Within GGA-PBE, CuLi₂Si in No. 216 is found to have a theoretical density of 3.52 g/cc, an energy above the lowest-energy combination of other phases of -25 meV atom⁻¹, a cohesive energy (E_coh) of 3.11 eV atom⁻¹ and a DOS at EF of 0.26 per eV per atom. ordered Zr₀.₅Ti₀.₅Se in No. 11 was studied in r²SCAN, where its mean atomic volume equals 19 A^3/atom. Within GGA-PBE, hcp Co in P63/mmc is found to have a compression modulus of 215 GPa. Measurements on it find a bulk modulus of 191.4 GPa (300 K). Within r²SCANh, rocksalt MnS is found to have a heat of formation of -1.2 eV atom⁻¹. Experimentally, MnS (Fm-3m) has a formation enthalpy of -1.11 eV/atom (298 K, thermochemical tables).